L12 NbRu3 by rMS-RPBEl -> calculated bandgap energy 0.00 eV; vs experimental value: NbRu3 (phase not stated): band gap 0 eV (a metal, no gap)
HfZrAg10 [I4/mmm, tetragonal] by PET-OMAD-S (machine-learned potential) -> arithmetic mean of the Voigt and Reuss shear moduli 36.88 GPa, Young's modulus (Voigt–Reuss–Hill average) 99.36 GPa, highest Γ-point phonon frequency of the simulation cell 208.1 1/cm, mixing energy relative to ZrAg5 and HfAg5 in the P4/mmm structure 0.029 meV per atom, Poisson's ratio (Voigt–Reuss–Hill average) 0.347, longitudinal sound velocity vl (polycrystalline) 3.828 km s⁻¹
LaYAuZn [F-43m, cubic] by PBEsol -> V/N 24.0 Å^3/atom
Rh2O3(II)-type gallium sesquioxide, under biaxial strain of +1% in the (100) plane by PET-OMat-S+D3(BJ) (machine-learned potential) -> V/N 9.8 Å^3/atom; vs experimental value: unstrained Ga2O3 (C2/m): volume 10.44 Å³/atom (273 K, diffraction)
In7NP6 [I-4m2, tetragonal] by GFN1-xTB (tight binding) -> bulk modulus K 67 GPa
Be2GeSiP4 [I-4, tetragonal] by MACE-MPA-0 (machine-learned potential) (remark: without LO-TO splitting) -> ω_max(Γ) 550 1/cm
Sr3CaCu2 [P4/mmm, tetragonal] by HSE06 -> V/N 35.2 Å^3/atom
D022 Pd3In, P = 5 GPa by PET-OMat-S (machine-learned potential) -> frequency of the lowest Γ-point optical mode (negative values denote imaginary frequencies) 134.1 1/cm